Compound	Space group	System	Functional	Remark	Result	experimental value
monoclinic LaYSc2O6	Cm	uniaxial strain ε = +2.25% along [100]	DFT (LDA)	-	mean atomic volume 12.9 Å³ per atom	-
trigonal carborundum	P3m1	-	DFT-PBE	-	mean atomic volume 10.6 Å³ per atom	SiC (R3m): volume 10.35 Å³/atom (diffraction)
trigonal Pb2MgS2Se	P3m1	-	PET-OMAD-S (machine-learned potential)	without LO-TO splitting	highest optical phonon frequency at Γ 268 1/cm	-
orthorhombic Sn3HfZr2O9	Cmmm	-	DFT-PBE	-	direction-averaged hole mass mh (harmonic mean) 0.404 m_e	-
TaNbO5	P1	P1 order with 67% unlike pairs	rSCAN	doubtful: it includes the strain energy of another functional's geometry	energy difference ΔE with respect to the Pm ordered configuration -4.126 meV per atom	-
monoclinic InGa3PAs3	Pm	uniaxial strain ε = -1.5% along [010]	revTPSS	-	computed Eg 0.31 eV	-
monoclinic LiSb3S8	P21/c	under 3 GPa	DFT-PBEsol	-	lattice parameter a 7.129 Å; unit-cell edge length b 5.580 Å; lattice parameter c 12.32 Å; mass density 4.262 g/cc; nearest-neighbor distance averaged over all atoms 2.437 Å; average distance from the S site to its 3 nearest neighbors 2.514 Å	-
MgCdS2	R-3m	-2.4% uniaxial strain along [11-20]	SevenNet-l3i5 (machine-learned potential)	-	mean atomic volume 19.3 Å³ per atom	-
monoclinic Na5Sb5P6H2	Cm	shear strain of +4.5% between the [100] and [010] directions	HSE06@PBE	-	computed Eg 0.78 eV	-
Sc3Al2GaN6	C2/m	-	DFT-HSE06	-	computed direct gap Eg,dir 1.888 eV	-
tetragonal Ba2ZrSnO6	P4/mmm	biaxially strained by -2.4% in the (110) plane	DFT-PBEsol	-	lattice parameter a 5.832 Å; lattice parameter c 4.072 Å; mass density 6.966 g/cc; nearest-neighbor distance averaged over all atoms 2.206 Å; shortest Zr–neighbor distance in the first coordination shell 2.034 Å; longest Zr bond length in the first coordination shell 2.106 Å	-
hexagonal DyFe3BC2	P63mc	-	DFT-PBE	-	E_f -0.05 eV atom⁻¹	-
rhombohedral NaAg7O4	R-3m	-	MACE-MPA-0 (machine-learned potential)	-	K0 52 GPa	-
cubic RuTiAl2	Fm-3m	-	DFT-PBEsol	-	E_f -0.45 eV atom⁻¹	-
CsCl-type HfOs	-	-	DFT-PBE	-	DOS within ~0.2 eV of EF 0.140 states/eV per atom; Drude plasma energy ħω_p averaged over directions 4.207 eV; direction-averaged ρλ 24.80 10⁻¹⁶ Ω m²	-
TaNbFe4In2	R-3m	+1.2% biaxial strain in the (0001) plane	PET-OMAD-S (machine-learned potential)	-	strain energy Es 4.665 meV per atom; average of the two in-plane principal stresses (tension taken as positive) 4.430 GPa	-